Simulation summary

| crystal | symmetry | system | theory | result | experiment |
|---|---|---|---|---|---|
| Cu2ZrK2S4 | C2/m | - | PET-OMat-S (machine-learned potential) | volume 21.0 Å³/atom | - |
| NiInCo4 | P-6m2 | - | PET-OMat-S (machine-learned potential) | shear modulus (Hill average) 57.69 GPa; Young's modulus (Hill average) 152.9 GPa; elastic constant C11 214.5 GPa; elastic constant C12 120.5 GPa; elastic constant C13 95.65 GPa; elastic constant C33 256.8 GPa | - |
| S | Pm-3m | - | vdW-DF3-opt1 | volume 16.9 Å³/atom | S (Fddd): volume 25.76 Å³/atom (298 K, diffraction) |
| Zn17Y2 | R-3m | +2.4% biaxial strain in the (0001) plane | DFT-LDA | reflectance at 589 nm 70.17 %; refractive index at 589 nm 3.646; refractive index at 193 nm 0.355; extinction coefficient at 193 nm 1.993 | - |
| SnO | Cmce | at 6 GPa | rev-vdW-DF2 | volume 15.5 Å³/atom | SnO (P4/nmm) at ambient pressure: volume 17.46 Å³/atom (diffraction) |
| CuMn2Zr3 | Cmmm | - | DFT (PBEsol) | density of states within about 0.2 eV of the Fermi level 0.998 states/eV per atom | - |
| Bi2Na3Cs3 | P3m1 | - | DFT (PBEsol) | energy of formation -0.37 eV/atom | - |
| NiPdPtSi3 | Pm | - | GAM | computed band gap 0.00 eV | - |